Computed values

compound  symmetry  case  experiment  functional  remark  result
Hf2ON2  P1  (11-3) surface  -  r2SCAN  -  surface energy γ 1.49 J/m2
monoclinic F7 Tl3 U1  Cm  -  -  r2SCAN+rVV10  -  heat of formation -2.88 eV atom⁻¹
rhombohedral Sc1 Se2 Y1  R-3m  -  -  r2SCANh  -  heat of formation -1.91 eV atom⁻¹
S4N2  P42nm  -  -  r2SCAN+rVV10  -  compression modulus 14 GPa
monoclinic Ge2 Ru1  C2/m  (20-1) facet  -  RPBE  on (20−1), next to Ge  dissociative adsorption barrier of gas-phase H2O (RPBE) 0.67 eV; RPBE energy of the H2O dissociation transition state relative to the gas-phase molecule and clean surface 0.666 eV; RPBE energy of H2O fragments coadsorbed on neighboring sites 0.00 eV
BaLaCuTe3  Cmcm  -  BaLaCuTe3 (Pnma): volume 32.60 Å³/atom (diffraction)  r2SCAN  -  average volume per atom 33.9 A^3/atom
Cr4GaAlC2  P-6m2  (0001) surface  -  r2SCAN  -  surface energy γ 2.31 J/m2
monoclinic terbium diselenide  P21/c  -  -  r2SCAN  -  average volume per atom 23.3 A^3/atom
fluorite-type cobalt disilicide  -  spin-unpolarized  CoSi2 (Fm-3m): formation enthalpy -24.6 kcal/mol (298 K)  r2SCAN  -  heat of formation -0.40 eV atom⁻¹
monoclinic Ba3 La1 O12 V3  Cm  (010) facet  -  r2SCAN+rVV10  -  EA (semi-local DFT) 3.07 eV; ionisation energy I at the semilocal level 6.92 eV
rhombohedral N1 Y2  R-3m  (10-14) facet  -  r2SCAN  -  surface energy γ 1.04 J/m2
monoclinic Cr1 S16 Se15 Y16  Cm  -  -  r2SCAN  -  average volume per atom 23.6 A^3/atom
triclinic Au1 Bi1 Cl6  P-1  -  -  r2SCAN+rVV10  -  compression modulus 19 GPa
Sm3Au3Sb4  I-43d  -  -  r2SCAN+rVV10  4f moments left out  net magnetic moment μ 0.00 μ_B/atom
monoclinic Ag8 Ge4 Hg3 Mo1 O16  C2  (021) facet  -  r2SCAN  perhaps lowered by a distortion  surface energy γ 0.30 J/m2
Ba2Ga3Ge  Fmmm  -  -  r2SCAN+rVV10  -  net magnetic moment μ 0.00 μ_B/atom
orthorhombic La2 Se5 Sn1  Pbam  (100) facet  -  r2SCAN+rVV10  -  work function Φ 5.50 eV
rhombohedral B2 Ni1 O6 Sn1  R-3  neutral nickel vacancy  -  r2SCAN+U  -  ΔM_tot per vacancy -4 μB
monoclinic Fe7 Hf2  C2/m  -  -  r2SCAN  -  mean formation energy of a set of vacancies 2.64 eV
Pb7Ni8TiI8O48  P1  -  -  HSE06  the magnetic order is undecided  net magnetic moment μ 0.00 μ_B/atom
rhombohedral Al2 O7 Sb2 Sr1  R32  -  -  HSE06  -  calculated band gap 4.37 eV
CrSi2-type HfSn2  -  (11-21) facet  -  RPBE  on (11−21), with the saddle 0.06 eV below the gas  dissociative adsorption barrier of gas-phase H2O (RPBE) 0.00 eV
rhombohedral Co1 Fe6  R-3m  (10-17) facet  -  r2SCAN  -  work function Φ 4.89 eV
orthorhombic Au2 Ba1 Ge1 Se4  I222  -  -  HSE06  -  calculated Eg (direct) 1.48 eV; calculated band gap with SOC 1.45 eV; calculated density 6.63 g cm⁻³; formation energy with respect to competing phases -23 meV atom⁻¹